Simulation summary

Calculations on NaLiBi2O6 in R32 with HSE06@PBE yield a calculated smallest direct gap of 1.499 eV.

With r2SCANh, we obtain for trigonal TiSiC2 in P3m1 a calculated smallest direct gap of 2.241 eV.

Calculations on 2H-SnS2 in P-3m1 with HSE06 yield a calculated smallest direct gap of 2.628 eV. In the lab, SnS2 (P-3m1) shows a smallest direct gap of 2.88 eV (CdI2 type (C6), direct transition, optical absorption).

With HSE06@PBE, we obtain for aluminium arsenide (AlAs) (on the lattice of AlP) a calculated smallest direct gap of 3.786 eV. In experiments on unstrained AlAs (F-43m), the smallest direct gap is 3.02 eV (300 K).

Calculations on monoclinic ordered Sn0.25Ge0.75Se0.5S0.5 in Pm with HSE06@PBE yield a calculated smallest direct gap of 1.555 eV.

Calculations on monoclinic WCr3O12 in Pm (-1.5% biaxial strain in the (001) plane) with PBEsol yield a calculated smallest direct gap of 1.370 eV.

Calculations on HfTi3O8 in C2/m (+1.5% uniaxial strain along [001], other dimensions held) with optB86b-vdW yield a calculated smallest direct gap of 1.910 eV.

With SCAN, we obtain for indium monophosphide (InP) (+1% biaxial strain in the (001) plane) a calculated smallest direct gap of 0.634 eV. Experimentally, unstrained InP (cubic (-43m), F-43m) has a band gap of 1.35 eV.

Calculations on PbTiO3 in Amm2 (+2% biaxial strain in the (001) plane, other dimensions held) with PBE0 yield a calculated smallest direct gap of 4.432 eV.

With GW (G₀W₀@PBE), we obtain for CuAu-ordered Ga0.5Al0.5As in P-4m2 a calculated smallest direct gap of 1.350 eV.

Calculations on hexagonal ordered Mg0.5Zn0.5O in P-6m2 (-2.25% biaxial strain in the (10-10) plane) with PBEsol yield a calculated smallest direct gap of 1.943 eV. As measured, Mg0.5Zn0.5O (alloy, P63mc) has a band gap of 4.5 eV (film).

With AM05, we obtain for trigonal ordered Sc0.5In0.5N in P3m1 a calculated smallest direct gap of 1.554 eV.

With SCAN, we obtain for tetragonal SrAl2HfO6 in P4/mmm a calculated smallest direct gap of 3.136 eV.

Calculations on a 2D slab of ordered Cd0.75Zn0.25I2 with HSE06@PBE yield a calculated smallest direct gap of 3.228 eV.

Calculations on tetragonal BiGaO3 in I4/mcm with HSE06 yield a calculated smallest direct gap of 2.624 eV.

With PBE+D3, we obtain for rhombohedral PbGePAs in R3m (at 2 GPa) (remark: doubtful: the gap is so narrow that the bands may be crossed or inverted) a calculated smallest direct gap of 0.435 eV.